DFT results

[r2SCAN] NpZrN2Te [P21/m]: hole eff. mass (b direction) = 0.33 m₀, hole mass along an axis tilted 4° from [101] = 1.0 m₀, hole mass along an axis tilted 11° from [10−1] = 5.0 m₀
[r2SCAN] Au5In2Ge2 [C2/m, no. 12]: shortest Au–Ge distance = 2.56 Å, shortest Au–In distance = 2.78 Å, d_NN(Au–Au) = 2.89 Å
[r2SCAN] Rb3TiOF5 [I4mm, no. 107]: Rb 4p orbital occupancy per atom = 6.0, centroid of the occupied Rb 4p PDOS (E_VBM = 0) = -8.29 eV, Ti 3d orbital occupancy per atom = 1.9, centroid of the occupied Ti 3d PDOS (E_VBM = 0) = -2.38 eV, O 2p orbital occupancy per atom = 4.9, centroid of the occupied O 2p PDOS (E_VBM = 0) = -0.22 eV
[r2SCAN] SrCaCuGe2Si [Fmmm, no. 69] (remark: metallic, and in good metals electrons carry most of the heat): ratio of bulk to shear moduli (K/G) = 1.30, speed of sound (longitudinal) = 5.34 km s⁻¹, transverse acoustic velocity = 3.29 km s⁻¹, average speed of sound = 3.63 km s⁻¹, Debye characteristic temperature = 384 K, minimal lattice thermal conductivity (k_min) = 0.84 W/m-K
[r2SCAN] Hf6CN2 [P-31m, no. 162]: compression modulus = 172 GPa
[r2SCAN] Co6Zn2CN [P4/mmm]: imaginary dielectric function ε_2 (interband only) at 0.5 eV = 38, imaginary dielectric function ε_2 (interband only) at 0.75 eV = 33, imaginary dielectric function ε_2 (interband only) at 1 eV = 25, imaginary dielectric function ε_2 (interband only) at 1.25 eV = 21, imaginary dielectric function ε_2 (interband only) at 1.5 eV = 27, imaginary dielectric function ε_2 (interband only) at 2 eV = 17
[r2SCAN] Ti2Ta8Ir [C2/m]: Ti 3d orbital occupancy per atom = 2.9, centroid of the occupied Ti 3d PDOS (E_F = 0) = -1.28 eV, Ta 5d orbital occupancy per atom = 4.1, centroid of the occupied Ta 5d PDOS (E_F = 0) = -1.91 eV, Ir 5d orbital occupancy per atom = 7.8, centroid of the occupied Ir 5d PDOS (E_F = 0) = -3.76 eV
[GW (G0W0@r²SCAN)] triclinic niobium trisulphide: calculated electronic band gap = 1.1 eV; vs expt.: band gap 1.0 eV (photoconduction edge)
[r2SCAN] TiTa3Mn4 [P4/mmm, no. 123]: colour parameter L* = 81, CIELAB red-green coordinate a* = 0.00, CIE b* = -2, chroma (C*_ab) = 2
[r2SCAN] BaNbTeO6 [P-31c, no. 163]: shortest Nb–O distance = 2.01 Å, shortest Te–O distance = 2.02 Å, shortest Ba–O distance = 2.75 Å
[r2SCAN] BaMg2PdGa [P4/mmm, no. 123]: resistivity–mean free path product along the worst axis = 38.6 ×10⁻¹⁶ Ω m², transport spin polarization P_t = 24 %
[r²SCAN+U] CuNiV4O12 [C2]: shortest V–O distance = 1.64 Å, shortest Cu–O distance = 1.95 Å, shortest Ni–O distance = 1.98 Å
[HSE06] CaCO3 [Ama2]: calculated electronic band gap = 6.6 eV
[r2SCAN] Sr4Hf3SnO12 [P-1]: compression modulus = 167 GPa
[r2SCAN] ordered LaRh2Ge1.5Si0.5 [P-4m2, no. 115]: La 5d orbital occupancy per atom = 2.1, centroid of the occupied La 5d PDOS (E_F = 0) = -2.73 eV, La 4f orbital occupancy per atom = 0.2, centroid of the occupied La 4f PDOS (E_F = 0) = -1.89 eV, Rh 4d orbital occupancy per atom = 8.3, centroid of the occupied Rh 4d PDOS (E_F = 0) = -2.81 eV
[r2SCAN] SrSiP2 [I-42d, no. 122]: formation energy from the elements = -0.8 eV/atom
[r²SCAN+rVV10] KTlZnCl4 [P2_1/m, no. 11]: effective mass of holes along c* = 1.3 m₀, hole eff. mass (b direction) = 1.9 m₀, effective hole mass parallel to a = 2.8 m₀
[r2SCAN] YPdZn [C2/m]: imaginary dielectric function ε_2 (interband only) at 3 eV = 8.4, imaginary dielectric function ε_2 (interband only) at 5 eV = 5.0
[r²SCAN+U] Cs3Li2PuBr8 [P-3m1]: formation energy from the elements = -1.9 eV/atom
[r²SCAN+rVV10] K2SrPaSe4 [P2/m, no. 10]: average net Bader charge per K atom = 0.80 e, average net Bader charge per Sr atom = 1.49 e, average net Bader charge per Pa atom = 2.12 e, average net Bader charge per Se atom = -1.31 e
[r²SCAN+rVV10] Ag2TaBr8 [P2/m, no. 10]: shortest Ta–Br distance = 2.49 Å, shortest Ag–Br distance = 2.60 Å
[r2SCAN] ordered Mg0.75Hg0.25Se [Pmn2_1, no. 31]: r2SCAN band gap before spin-orbit correction = 2.15 eV
[r2SCAN] TiV8Mo3 [P3m1, no. 156]: imaginary dielectric function ε_2 (interband only) at 0.5 eV = 69, imaginary dielectric function ε_2 (interband only) at 0.75 eV = 57, imaginary dielectric function ε_2 (interband only) at 1 eV = 56, imaginary dielectric function ε_2 (interband only) at 1.25 eV = 50, imaginary dielectric function ε_2 (interband only) at 1.5 eV = 46, imaginary dielectric function ε_2 (interband only) at 2 eV = 35
[r2SCAN] HfVCo [Amm2]: second-order elastic constant C44 = 42.7 GPa, second-order elastic constant C55 = 52.5 GPa, second-order elastic constant C66 = 73.1 GPa
[r2SCAN] NbNi15Sn4 [P4/mmm, no. 123]: intensity reflection coefficient at 450 nm = 53 %, intensity reflection coefficient at 550 nm = 60 %, intensity reflection coefficient at 633 nm = 65 %, intensity reflection coefficient at 650 nm = 66 %
[r2SCAN] MnCoAs6 [C2/m, no. 12]: magnetization M = 0.0 Bohr magnetons per atom
[r2SCAN] TiFePtAl [F-43m, no. 216]: imaginary dielectric function ε_2 (interband only) at 0.5 eV = 46, imaginary dielectric function ε_2 (interband only) at 0.75 eV = 31, imaginary dielectric function ε_2 (interband only) at 1 eV = 26, imaginary dielectric function ε_2 (interband only) at 1.25 eV = 19, imaginary dielectric function ε_2 (interband only) at 1.5 eV = 22, imaginary dielectric function ε_2 (interband only) at 2 eV = 19
[r²SCAN+rVV10] C6H12N2O8S2 [P-1, no. 2]: energy spacing of the two uppermost valence bands = 0.12 eV
[r2SCAN] Mg4ZrZn5 [P4/mmm, no. 123]: Zr 4d contribution to N(E_F) in states per eV per Zr atom = 0.93, Zn 3d contribution to N(E_F) in states per eV per Zn atom = 0.005
[HSE06] Na2PaBr6 [P4_2/mnm, no. 136]: calculated electronic band gap = 3.4 eV
[r2SCAN] NbPdAuZn [P4mm]: unscreened plasma energy of the conduction electrons = 5.71 eV, lowest of the three principal unscreened plasma energies = 4.27 eV, lowest plasmon energy ħω_pl = 11.82 eV, Q_LSP (−ε′/ε″) at 633 nm = 0.57, solar absorptivity of the opaque material = 34 %, T_vis of a 10 nm film = 30 %
[r²SCAN+rVV10] NiSnSe4 [C2/m, no. 12]: density of states at the Fermi level with spin-orbit coupling = 0.11 per eV per atom